| formula | symmetry | case | observed | theory | remark | V/N [Å³ per atom] |
|---|---|---|---|---|---|---|
| Al2HfNi4Sc | P-6m2, #187 | - | - | SevenNet-l3i5 (machine-learned potential) | - | 15 |
| AsB5P2Sb2 | C2, #5 | - | - | r²SCAN | - | 14 |
| AgIn2NiPd2 | P3m1, #156 | +1% (11-20) biaxial strain | - | PET-MAD-S 1.6 (machine-learned potential) | - | 16 |
| Ni7PdSi8 | Cm, #8 | - | - | r²SCAN | - | 12 |
| GeO3Zr | R3m, #160 | - | - | MACE-MPA-0 (machine-learned potential) | - | 15 |
| IrY3 | Cmcm, #63 | at a pressure of 6 GPa | - | PET-MAD-S 1.6 (machine-learned potential) | - | 25 |
| Ag3F3O3Se | R3, #146 | - | - | r2SCAN+rVV10 | - | 14 |
| beta-cristobalite O2Si | I-42d, #122 | +1.2% (100) biaxial strain | unstrained O2Si (P3221): volume = 12.55 Å³/atom (diffraction) | PET-MAD-S 1.6 (machine-learned potential) | - | 15 |
| MnPt4Zn | P4/mmm, #123 | - | - | PET-OMat-S (machine-learned potential) | not the ground state | 15 |
| As4CaCo4Sr | I422, #97 | - | - | r²SCAN | - | 16 |
| Pd2Co3Ni2 | R3m | - | - | r²SCAN | - | 12 |
| Al3CoPt2 | P4/mmm, #123 | - | - | SCAN+rVV10 | - | 13 |
| CsUF6 | R-3 | - | volume = 19.58 Å³/atom (diffraction) | optPBE-vdW | - | 19 |
| C6H8Ga2O4 | P-1, #2 | - | - | rVV10 | - | 10 |
| AsF3 | Ama2, #40 | - | - | DFT-LDA | - | 14 |
| Rh2CuNiAl2 | Fmm2 | - | - | GGA-PBEsol | - | 15 |